compound; symmetry; case; lab value; method; remark; result
MgCd; Amm2; -; -; DFT (PBEsol); -; average distance from Mg to its 12 nearest neighbors 3.080 Å
TiO2; P3221; -; TiO2 (rutile, P42/mnm): density 4.26 g/cm³ (white pigment); DFT (PBEsol); -; "cell parameter a 5.712 Å; lattice parameter c 6.273 Å; volumetric mass density 2.245 g/cc; mean NN distance 1.808 Å; minimum atomic pair distance r_min 1.808 Å"
InSb; -; -; volume 33.85 Å³/atom (diffraction); DFT-LDA; -; cell volume per atom 33.2 Å3/atom
Mn2AlSb; -; (100) film, thickness: approx. 10 Å, indexing: ordered cell, substitution: As for outermost Sb; -; r2SCAN meta-GGA; -; magnetic moment per atom 1.58 Bohr magnetons per atom
2H-WTe2; P63/mmc; sheet, 4L; -; rVV10; -; cleaving energy 0.48 J/m²
CaF2-type NiSi2(1 1 1) surface; -; 9.3 Å thin film; -; vdW-DF-cx; -; calculated bandgap 0.00 eV
Al5Ga3Te4Se4; -; neutral V_Se (site 2 of 3) in a sheet, pure-element reservoirs, 32-atom supercell; -; DFT (PBEsol); -; defect formation enthalpy ΔHf 3.30 eV
BiSbSeTe2; -; Mg substituting for Bi in a sheet, 1 in 4; -; PBE+D3(BJ); doubtful; work function φ 4.45 eV
TaS2; R-3m; sheet, 4L; -; r2SCAN+D3(BJ); -; "mean NN distance 2.465 Å; out-of-plane distance between the outermost atoms 21.09 Å; mean interlayer spacing ⟨d⟩ 6.018 Å"
Bi2Te3; -; sheet; -; PBE+D3(BJ); -; IP 5.36 eV
YAl4N5(1 0 0) surface; C2/m; 17.4 Å thin film; -; DFT (PBEsol); -; IP 5.10 eV
NiFe(10-10) surface; R-3m; 5.0 Å thin film; -; DFT-LDA; -; magnetic moment per atom 1.72 Bohr magnetons per atom